{"formula": "Ta-V compound Ta₂V₃", "sg": "Fmmm", "xc": "HSE06 hybrid DFT", "cell volume per atom [Å3/atom]": 15.2}
{"formula": "Mn-In-Ga compound Mn₂InGa₂", "sg": "Cmmm", "xc": "DFT (PBEsol)", "remark": "not the ground state", "cell volume per atom [Å3/atom]": 15.2}
{"formula": "calcium scandium niobium oxide Ca₂ScNbO₆", "sg": "R-3", "xc": "mBJ", "remark": "doubtful", "directionally averaged hole effective mass (harmonic mean) [m₀]": 3.652}
{"formula": "NbZr5N6", "sg": "P4/mmm", "xc": "HSE03+SOC", "theoretical band gap [eV]": 0.00}
{"formula": "Ba-Ag-Bi compound BaAgBi", "sg": "P6₃/mmc", "observed": "volume = 32.17 Å³/atom (293 K, diffraction)", "xc": "r2SCAN meta-GGA", "cell volume per atom [Å3/atom]": 33.5}
{"formula": "barium ruthenium indium oxide Ba₂RuInO₆", "sg": "Fm-3m", "case": "+0.5% biaxial strain in the (111) plane", "xc": "r2SCAN+D3(BJ)-ATM", "remark": "not the ground state", "max. atomic spin moment ms [μB]": 1.759, "strain energy per atom [meV atom⁻¹]": 0.633, "mean in-plane stress σ∥ (positive = tensile) [GPa]": 1.461}
{"formula": "Co2MnFe", "sg": "P4/mmm", "xc": "r2SCAN meta-GGA", "cell volume per atom [Å3/atom]": 11.5}
{"formula": "Rb2NaRhI4Br2", "sg": "C2/m", "case": "at 1 GPa", "xc": "MS2", "theoretical band gap [eV]": 1.66}
{"formula": "tungsten tantalum nitride W₄TaN₅", "sg": "P-6m2", "xc": "DFT (PBEsol)", "lowest Γ-point phonon frequency excluding acoustic modes (imaginary reported as negative) [cm^-1]": 58.76, "ρph(300 K) in the ab plane [uOhm cm]": 40.20, "ρc (phonon-limited, 300 K) [uOhm cm]": 58.06, "electron-phonon mass enhancement parameter λ": 1.534, "mean free path le of conduction electrons at room temperature [nm]": 1.973}
{"formula": "Ba₂TeH₂", "sg": "P-3m1", "case": "at 8 GPa", "xc": "PET-MAD-S 1.6+D3(BJ) (machine-learned potential)", "cell volume per atom [Å3/atom]": 24.4}
{"formula": "LaPbSbO6", "sg": "P312", "xc": "HSE06+BSE", "BSE refractive index at 589 nm": 2.097}
{"formula": "barium yttrium zirconium oxide Ba₂YZrO₆", "sg": "C2/m", "xc": "optB86b-vdW", "DOS within ~0.2 eV of EF [states/eV per atom]": 1.065}